{"compound": "EuRe2AlC", "space_group": "Cmcm", "method": "PBE+U", "magnetic moment [μB per atom]": 1.39}
{"compound": "L12 Fe3Al", "space_group": "Pm-3m", "measured": "Fe3Al (Fm-3m): saturation moment per atom 1.3 μB", "method": "DFT (PBE)", "magnetic moment [μB per atom]": 1.73}
{"compound": "VSnO4", "space_group": "Pnc2", "method": "revPBE", "magnetic moment [μB per atom]": 0.17}
{"compound": "RuAg4", "space_group": "P-1", "method": "DFT (PBE)", "remark": "not the ground state", "magnetic moment [μB per atom]": 0.00}
{"compound": "alpha-Cr2O3", "system": "pressurized to 10 GPa", "method": "DFT (PBEsol)", "magnetic moment [μB per atom]": 0.00}
{"compound": "PdNi3", "space_group": "Cmmm", "measured": "Ni0.75Pd0.25 (alloy, Fm-3m): saturation moment per atom 0.59 μB", "method": "r2SCAN meta-GGA", "magnetic moment [μB per atom]": 0.66}
{"compound": "Na2CoNiO4", "space_group": "P-3m1", "method": "DFT (PBE)", "magnetic moment [μB per atom]": 0.13}
{"compound": "cubic double perovskite Ba2YRuO6", "method": "DFT (PBEsol)", "magnetic moment [μB per atom]": 0.29}